Task: estimate the DFT-HSE06 result for a (110) thin film of TiNbVIr (approximately 13 Å thick, with Ru on the outermost Ir sites).
Answer: calculated band-gap energy 0.00 eV

Q: What does DFT-HSE06 give for a (100) thin film of Sr₂ZnPAs (thickness ≈ 14 Å, indices referred to the ordered cell, Bi substituted for the outermost P)?
A: The calculated band-gap energy is 0.00 eV.

Task: estimate the BEEF-vdW result for Y₂CuAl₃ [No. 156].
Answer: calculated band-gap energy 0.00 eV

Task: estimate the DFT-HSE06 result for the (110) surface of Ta5W4Al [P4/mmm] (6.9 Å film).
Answer: calculated band-gap energy 0.00 eV

Q: What does HSE12s give for an isolated sheet of Ga₂Te₅ (digallium pentatelluride) [No. 36] (number of layers: 1)?
A: The calculated band-gap energy is 1.50 eV.
In experiments on Ga2Te5 (I4/m), the smallest direct gap is 1.36 eV (film, optical absorption corrected for scattering).

Task: estimate the WC result for the (001) PdAsS surface [No. 198] (thickness t = 8.9 Å).
Answer: calculated band-gap energy 0.00 eV

Task: estimate the DFT-r2SCAN result for PdAgZn₂ [No. 225].
Answer: calculated band-gap energy 0.00 eV

Task: estimate the rVV10 result for an isolated sheet of HfSn₃S₅Se₃ [No. 6] (2 layers thick).
Answer: calculated band-gap energy 0.20 eV

Task: estimate the DFT-HSE06 result for a (0001) thin film of TaAlSi (slab thickness of about 11 Å).
Answer: calculated band-gap energy 0.00 eV

Task: estimate the HSE12s result for the (010) MgRhSi₂ surface [No. 63] (thickness t = 17.9 Å).
Answer: calculated band-gap energy 0.00 eV

Task: estimate the HISS result for LaAuSi [Cmcm].
Answer: calculated band-gap energy 0.00 eV

Task: estimate the DFT-HSE06 result for Au₂Al [No. 69].
Answer: calculated band-gap energy 0.00 eV
In the lab, Au2Al (phase not stated) shows a band gap of 0 eV (metallic, no gap).

Q: What does HSEsol+SOC give for V₉Ir [No. 12]?
A: The calculated band-gap energy is 0.00 eV.

Task: estimate the r2SCAN+rVV10 result for the (100) CaPtGe surface [No. 44] (thickness t = 4.3 Å).
Answer: calculated band-gap energy 0.00 eV

Task: estimate the DFT-HSE06 result for Cs2GeI4 [I4/mmm].
Answer: calculated band-gap energy 1.48 eV

Q: What does HSEsol give for W₅Mo₄ [No. 139]?
A: The calculated band-gap energy is 0.00 eV.

Q: What does DFT-PBEsol give for a (110) film of VMnAl2 (about 12 Å thick)?
A: The calculated band-gap energy is 0.00 eV.

Task: estimate the rVV10 result for K₂Rh₂Se₃S [No. 8].
Answer: calculated band-gap energy 0.79 eV

Task: estimate the DFT-HSE06 result for ZrCuSiAs [No. 129].
Answer: calculated band-gap energy 0.00 eV

Task: estimate the SOGGA result for SnWMoSe₅S [No. 8].
Answer: calculated band-gap energy 0.00 eV

Task: estimate the r2SCAN+D3(BJ)-ATM result for the (100) Ca₂Mg₅Y surface [No. 139] (thickness t = 10.7 Å).
Answer: calculated band-gap energy 0.00 eV

Q: What does sX-LDA give for the (112̄0) PbCd₂STe₂ surface [No. 156] (thickness t = 4.7 Å)?
A: The calculated band-gap energy is 2.41 eV.

Task: estimate the HSEsol result for the (111) Fe₃As surface [No. 221] (thickness t = 8.3 Å).
Answer: calculated band-gap energy 0.00 eV

Task: estimate the DFT-PBEsol result for the (100) Zn₃SSeTe surface [No. 44] (thickness t = 4.0 Å).
Answer: calculated band-gap energy 1.92 eV